{"formula": "Ti2VMo2", "sg": "No. 166", "xc": "MACE-MPA-0 (machine-learned potential)", "shear modulus (Hill average) [GPa]": 41.90, "Young's modulus (Hill average) [GPa]": 115.5, "elastic constant C11 [GPa]": 211.7, "elastic constant C12 [GPa]": 115.1, "elastic constant C13 [GPa]": 136.9, "elastic constant C33 [GPa]": 231.2}
{"formula": "Co2AlGa2", "sg": "P-3m1", "xc": "DFT-HSE06", "lowest optical phonon at the zone centre (negative if imaginary) [cm⁻¹]": 158.9}
{"formula": "TaRuIrCo", "sg": "Pmmm", "xc": "DFT-PBEsol", "resistivity at 300 K [μΩ cm]": 12.8}
{"formula": "Be2CuAlTe4", "sg": "No. 121", "case": "at 3 GPa", "xc": "DFT-HSE06", "lowest optical phonon at the zone centre (negative if imaginary) [cm⁻¹]": 76.19}
{"formula": "Sc2Ru4BCSi2", "sg": "No. 38", "case": "on the lattice of Sc2Co4BCSi2", "xc": "DFT-r2SCAN", "density of states within about 0.2 eV of the Fermi level [states/eV per atom]": 0.497}
{"formula": "BaSrAgBi", "sg": "F-43m", "xc": "HLE16", "birefringence (extraordinary less ordinary index)": 0.000}
{"formula": "CsKScBiS4", "sg": "No. 10", "xc": "DFT-PBEsol", "volume [Å³ per atom]": 25.9}
{"formula": "Al6N5P", "sg": "No. 157", "case": "+1.2% biaxial strain in the (0001) plane", "xc": "DFT-r2SCAN", "lowest optical phonon at the zone centre (negative if imaginary) [cm⁻¹]": 213.2, "mean lattice thermal conductivity at 300 K [W/(m K)]": 68.24, "lattice thermal conductivity across the c axis at 300 K [W/(m K)]": 64.63, "lattice thermal conductivity along the c axis at 300 K [W/(m K)]": 75.48, "mean lattice thermal conductivity at 300 K with a single isotope of each element [W/(m K)]": 68.27}
{"formula": "AgAl6", "sg": "No. 12", "xc": "BEEF-vdW", "volume [Å³ per atom]": 16.7}
{"formula": "Cu3Au-type MnNi3", "case": "-1% uniaxial strain along [001]", "observed": "unstrained MnNi3 (Pm-3m): volume = 11.60 Å³/atom (diffraction)", "xc": "HISS", "volume [Å³ per atom]": 11.6}
{"formula": "Ag2ZrF6", "sg": "P-31m", "xc": "DFT-PBEsol", "theoretical band gap [eV]": 2.33}
{"formula": "Sc3InYN5", "sg": "No. 160", "xc": "DFT-r2SCAN", "mean electron effective mass [electron masses]": 0.39}